Computed values

Cs2ScCl5 (cesium scandium chloride) (space group P4/mmm) / DFT (LDA) / computed largest energy gap near the Fermi level 3.360 eV / computed HOMO-LUMO gap 3.360 eV
TaS5 (tantalum sulfide) (space group P21/m), two-dimensional (2D) nanosheet, 2 layers / rVV10 (remark: doubtful) / vacuum work function 5.0 eV
Y-Rh-Zn compound YRhZn (space group P31m), point defect Zn_Y[0], 27-atom cell / hybrid DFT (HSE06) / electronic DOS in a window of about ±0.4 eV centered on the Fermi energy 0.390 states/eV per atom
tetragonal YOCl (space group P4/nmm), F substituting for O, 1 in 8 / SevenNet-l3i5+D3(BJ) (machine-learned potential) / substitutional energy 0.8 eV
LuVO3 (space group Pnma), (100) surface, 11.1 Å film / hybrid DFT (HSE06) / conduction band minimum below the vacuum level 2.4 eV
fluorite-type PtSn2, (311) slab, 3.9 Å film / r2SCAN+rVV10 / electronic DOS in a window of about ±0.2 eV centered on the Fermi energy 0.622 states/eV per atom
Nb-Pt compound Nb8Pt, film with its surfaces parallel to the (110) planes, about 14 Å thick, with Ta for the outermost Nb / SOGGA / electronic DOS in a window of about ±0.2 eV centered on the Fermi energy 0.938 states/eV per atom
NbWPd2Si2 (space group P21/m) / SevenNet-0 (machine-learned potential) / G_VRH 37.73 GPa / E_VRH 106.6 GPa / Poisson's ratio from the Hill-averaged bulk and shear moduli 0.412 / aggregate compressional wave velocity VP 5.008 km/s / aggregate shear-wave velocity VS 1.935 km/s / θD from elastic constants 264.9 K
YVO4 (space group I41/amd), Pd substituting for Y, 1 in 8 / PBEsol+DMFT / maximum long-time d-shell magnetic moment in the paramagnetic phase 0.785 Bohr magnetons / largest instantaneous d-shell magnetic moment 1.208 Bohr magnetons
Mg-Rh-In compound MgRhIn2 (space group Cmcm), (001) slab, 12.6 Å film / DFT (PBEsol) / E_surf 1.1 J/m2
wurtzite lithium bromide, (10-10) slab, 10.7 Å film / DFT (PBEsol) / ionization potential (IP) 7.1 eV
L10 VIr (space group P4/mmm), point defect Pt_V, 1 in 16 / DFT (r2SCAN) / electronic DOS in a window of about ±0.4 eV centered on the Fermi energy 0.918 states/eV per atom / spin polarization P close to the Fermi level 0.45 % / total spin magnetic moment of the cell 3.108 Bohr magnetons / largest on-site spin moment 1.106 Bohr magnetons
Pd3Bi2MnO8 (space group P-1) / DFT (r2SCAN) / lattice constant a 5.642 Å / length of lattice vector b 5.918 Å / cell parameter along the c axis 6.495 Å
BaBe2N2 (space group I4/mcm), (101) surface, 7.0 Å film / DFT (PBEsol) / ionization potential (IP) 3.4 eV
Bi3SbSTe5 (space group Cm), point defect Cu_i[0], 30-atom cell, from the pure elements / PBEsol+D3(BJ) (remark: doubtful: it includes the strain energy of another functional's geometry) / formation energy E_f 0.7 eV
Cd3ZnO4 (cadmium zinc oxide) (space group Cmmm) / BLYP+D3 / computed E_gap 0.0 eV; vs experimental value: Cd3ZnO4 (alloy, Fm-3m): optical gap 2.8 eV
MgPbF6 (magnesium lead fluoride) (space group R-3), point defect Bi_Pb, 1 in 4 / DD-RSH-CAM (remark: doubtful) / computed largest energy gap near the Fermi level 4.307 eV
Ca4IrPt (space group C2/c) / MS-PBEl (remark: doubtful: it includes the strain energy of another functional's geometry) / ΔHf -0.4 eV/atom
Sr2Sc2O5 (strontium scandium oxide) (space group C2/m), (010) slab, 8.2 Å film / DFT (r2SCAN) / computed E_gap 3.4 eV
Ru-Pt compound Ru5Pt3 (space group Cmm2) / r2SCAN+SOC / electronic DOS in a window of about ±0.4 eV centered on the Fermi energy 1.154 states/eV per atom
Pt-Al compound Pt3Al (space group I4/mcm), point defect Si_Al, 1 in 8 / PET-OMat-S (machine-learned potential) / substitutional energy 1.0 eV
WMoS3Te (space group Pm), two-dimensional (2D) nanosheet, 2 layers / HSE06+D3 / ionization potential (IP) 6.2 eV
ferroferric oxide (space group Amm2), point defect Pt_Fe (site 1 of 2), 1 in 18 / SOGGA / electronic DOS in a window of about ±0.4 eV centered on the Fermi energy 0.573 states/eV per atom / spin polarization P close to the Fermi level 0.30 % / total spin magnetic moment of the cell 4.058 Bohr magnetons / largest on-site spin moment 3.698 Bohr magnetons
Ga2AlAsS3 (space group Cm) / MACE-MPA-0 (machine-learned potential) / θD from elastic constants 292.8 K